Calculated properties

HSE06 hybrid DFT run on NiPd2Sc3 (P-3m1), (10-10) face, 3.9 Å thick film finished: work function Φ = 2.89 eV
DFT (PBEsol) run on NbNi2 (P63/mmc), neutral Ni vacancy (site 2 of 2), 36-atom cell finished: density of electronic states g(E) within roughly 0.4 eV on either side of the Fermi level = 1.353 states/eV per atom
r2SCAN meta-GGA run on Al4Pt3MnY2 (C222), substitutional cadmium on the aluminum site (site 2 of 3), sublattice concentration 1/12 finished: density of electronic states g(E) within roughly 0.4 eV on either side of the Fermi level = 0.578 states/eV per atom, spin polarization near EF = -3.47 %, total spin magnetic moment of the cell = 9.93 μ_B, maximum site-projected spin moment = 3.740 μ_B
DFT (PBEsol) run on Pd6ScMg (P4/mmm) finished: density of electronic states g(E) within roughly 0.4 eV on either side of the Fermi level = 0.820 states/eV per atom
r2SCAN meta-GGA run on GaCoRuZr (F-43m) finished: V/N = 14.5 A^3/atom
r²SCAN+SOC run on Zn2IrTi (F-43m), (110) face, 12.9 Å thick film (remark: doubtful: the cells may differ in a second way, such as a distortion that only some of them made, so their differences needn't come from the stated change) finished: work function Φ = 4.40 eV
MACE-MPA-0 (machine-learned potential) run on HfBa2O4 (I4/mmm), (001) face, 6.7 Å thick film finished: specific surface energy = 0.53 J m⁻²
DD-RSH-CAM run on cadmium diphosphate (P-1), neutral phosphorus-site vacancy (site 1 of 2), 44-atom supercell finished: calculated width of the largest electronic gap close to EF = 5.817 eV, calculated E_gap (HOMO-LUMO) = 5.817 eV, total spin magnetic moment of the cell = 1 μ_B, maximum site-projected spin moment = 0.413 μ_B
r2SCAN meta-GGA run on Al2CoHf (P4/mmm) finished: lattice constant a = 2.939 Å, length of lattice vector c = 6.905 Å
HSE06 hybrid DFT run on FeCoNi3 (Cmcm), (001) surface, 3.5 Å film (remark: doubtful: it includes the strain energy of another functional's geometry) finished: specific surface energy = 1.92 J m⁻²
r2SCAN meta-GGA run on ZnRhSr (Pnma), (110) face, 7.7 Å thick film finished: work function Φ = 2.87 eV
DFT (PBEsol) run on cerium disulfide (P4/nmm), (100) face, 4.0 Å thick film finished: specific surface energy = 0.27 J m⁻²
HSE06 hybrid DFT run on RuNiGe4 (I4/mcm), Ga substituting for Ge, 12.5% Ga finished: density of electronic states g(E) within roughly 0.4 eV on either side of the Fermi level = 0.303 states/eV per atom
DFT-LDA run on HfNb6Mo2, (001) film, about 9 Å thick (on the ordered crystal's own axes), with V for the outermost Nb finished: density of electronic states g(E) within roughly 0.2 eV on either side of the Fermi level = 1.221 states/eV per atom
r2SCAN meta-GGA run on Al2Ga3As3Sb2 (C2) finished: lattice constant a = 5.867 Å, lattice constant b = 29.27 Å, length of lattice vector c = 4.147 Å
PBEsol+DMFT run on MnCu3La2Ge4 (C222) finished: maximum dynamically screened moment of a d shell in the paramagnetic state = 3.422 μ_B, maximum instantaneous local moment of a d shell = 3.593 μ_B
MACE-MPA-0 (machine-learned potential) run on wurtzite ZnS (P63mc) finished: V/N = 20.3 A^3/atom [experiment: volume 19.81 Å³/atom (diffraction)]
r2SCAN meta-GGA run on Rb2AgBiCl6 (I4/m), (100) surface, 7.3 Å film finished: ionization potential = 6.57 eV
r2SCAN meta-GGA run on Pd5Mo (Cmmm), neutral palladium-site vacancy (site 2 of 3), 36-atom supercell finished: mean radial shift ⟨Δr⟩ of the defect's first neighbours (negative if inward) = -0.043 Å, greatest distance moved by any host atom = 0.156 Å
DFT (PBEsol) run on Pt3Pd4Au (C2/m), neutral Pt vacancy (next to 8 Pd and 4 Pt), 32-atom cell, from the pure elements finished: E_f = 1.51 eV
OFR2 run on YPdZn4 (F-43m) finished: density of electronic states g(E) within roughly 0.4 eV on either side of the Fermi level = 0.536 states/eV per atom
DFT (PBEsol) run on PdZrSb2 (P4/nmm) (remark: without LO-TO splitting) finished: top zone-centre optical mode = 186 cm⁻¹
r2SCAN meta-GGA run on Al5Co2Rh2Ru (Cm), substitutional cadmium on the aluminum site (next to 6 Al, 3 Co, 4 Rh and 1 Ru), sublattice concentration 1/15 finished: density of electronic states g(E) within roughly 0.4 eV on either side of the Fermi level = 0.243 states/eV per atom
r2SCAN meta-GGA run on SrLaAu3 (Cmcm), (001) surface, 9.1 Å film finished: average nearest-neighbor distance ⟨dNN⟩ = 2.929 Å, distance between the top and bottom atomic planes of the slab = 7.105 Å, closest atom–atom distance = 2.696 Å
DFT (PBEsol) run on Ga6In3As8Te (R3m), dopants far apart (remark: doubtful) finished: energy of the pair relative to the two isolated defects = 0.239 eV
r²SCAN+rVV10 run on chalcopyrite CuBS2, substitutional nickel on the copper site, sublattice concentration 1/8 finished: substitutional energy = 0.25 eV
AM05 run on Ba2SrSnO (P4/mmm) finished: G_VRH = 29.74 GPa, E_Hill = 72.21 GPa, maximum phonon frequency at Γ (simulation cell) = 207.6 cm⁻¹, ν (Hill average) = 0.214, longitudinal wave speed cL in a polycrystal = 3.876 km/s, speed of sound (shear waves, polycrystal) = 2.338 km/s
BEEF-vdW run on Ir10NbZr (C2/m) finished: density of electronic states g(E) within roughly 0.4 eV on either side of the Fermi level = 0.816 states/eV per atom
SevenNet-0 (machine-learned potential) run on ZrSc2Ba3O9 (P-3m1), substitutional titanium on the scandium site, sublattice concentration 1/4 finished: substitutional energy = -1.68 eV
r²SCAN+SOC run on TaAs2 (C2/m) finished: calculated E_gap (HOMO-LUMO) = 0.000 eV
TM run on Ir3ZnGa2 (P4/mmm), (110) surface, 4.3 Å film finished: density of electronic states g(E) within roughly 0.2 eV on either side of the Fermi level = 1.042 states/eV per atom
r²SCAN+SOC run on Sr3Ta4O12 (Im-3) (remark: doubtful) finished: density of electronic states g(E) within roughly 0.4 eV on either side of the Fermi level = 0.166 states/eV per atom